First-principles data

1. ordered W₀.₅Mo₀.₅Se₂ [C2/m], freestanding sheet, 2-layer: optB88-vdW valence band maximum below the vacuum level 5.16 eV
2. ordered In₀.₂₅Al₀.₇₅N(010) surface [Cm], 4.8 Å slab: LDA valence band maximum below the vacuum level 5.51 eV
3. MgCdZn₂S₄(112̄0) surface [P3m1], 7.8 Å slab: revPBE valence band maximum below the vacuum level 6.10 eV
4. zinc-blende InP(110) surface [F4̄3m], 12.5 Å slab: PBE valence band maximum below the vacuum level 5.18 eV [measured: ionisation energy 5.85 eV ((110) face, photoemission)]